Simulation summary

With HSE06, we obtain for a Va_Pb center in rock-salt lead telluride (Fm-3m, #225) a trap level E_t − E_v (2+/2-) of 0.11 eV and a trap depth E_c − E_t (2+/2-) of 1.04 eV. With r²SCAN+rVV10, we obtain for Cs3AgHg2Cl8 (P-3m1) a main component V_zz of the EFG tensor at Hg of -21.0 ×10²¹ V/m², a quadrupole asymmetry parameter for mercury of 0.00, a Hg quadrupolar coupling constant C_Q (absolute value) of 197 MHz and a position of the highest-frequency peak in the mercury NQR spectrum of 98.4 MHz. Calculations on PrAuSn (P63/mmc) with r2SCAN yield a main component V_zz of the EFG tensor at Au of 32.2 ×10²¹ V/m², a quadrupole asymmetry parameter for gold of 0.00, an Au quadrupolar coupling constant C_Q (absolute value) of 426 MHz and a position of the highest-frequency peak in the gold NQR spectrum of 213 MHz. Calculations on β-BaO2H2(001) covered by hexagonal copper(II) sulfide (0001) with r²SCAN+rVV10 (remark: this method failed a lab check: work of separation) yield a work of separation of 0.60 J/m^2. With r²SCAN with HSE06 band edges, we obtain for a C_Mg center in magnesium oxide (remark: further charges may be stable) a peak emission energy E_em for electron capture at charge +2 (if radiative) of 1.38 eV. Calculations on the 197Au Mössbauer spectrum of Nb2AuN (Cmcm, #63) with r2SCAN yield an electric quadrupole splitting at the gold nucleus of 2.60 mm/s, a main component V_zz of the EFG tensor at Au of 24.1 ×10²¹ V/m² and a quadrupole asymmetry parameter for gold of 0.34. Calculations on cubic indium oxide (100) covered by hexagonal cadmium selenide (11-20) with r²SCAN+rVV10 yield a work of separation of 0.91 J/m^2 and an interface dipole potential of 0.00 eV. Calculations on F-43m InAs(100) on Amm2 BaTiO3(100) with r²SCAN+rVV10 with HSE06 band edges (remark: this method missed its lab check) yield a conduction-band offset (InAs minus BaTiO3) of -0.17 eV. With SCAN, we obtain for alpha-germanium telluride an isotropic shear modulus of 31.7 GPa, an E (polycrystalline average) of 75.4 GPa, a Poisson's ratio (polycrystalline average) of 0.190, an elastic modulus C11 of 104 GPa, an elastic modulus C12 of 16.9 GPa and an elastic modulus C13 of 22.1 GPa. Experiment gives it a shear modulus of 23.4 GPa (ultrasonic pulse-echo time of flight), a Young's modulus of 50.9 GPa (resonant ultrasound spectroscopy at room temperature) and a Poisson's ratio of 0.27 (resonant ultrasound spectroscopy at room temperature). With r2SCAN, we obtain for RhPt2Bi4 (C2/m, #12) a quadrupole asymmetry parameter for rhodium of 0.84, a main component V_zz of the EFG tensor at Pt of -6.80 ×10²¹ V/m² and a quadrupole asymmetry parameter for platinum of 0.40. Calculations on holes in 2H ε-gallium selenide with r²SCAN + SOC yield a S (900 K, doping 1e+21 cm⁻³) of 58 μV/K. With r²SCAN with HSE06 band edges, we obtain for a Ti_Ta center in hexagonal perovskite Ba5Ta4O15 (2d position, fractional coordinates 1/3, 2/3, 0.9, growth conditions that best promote this defect) a formation energy (E_F = E_g/2) of -0.04 eV.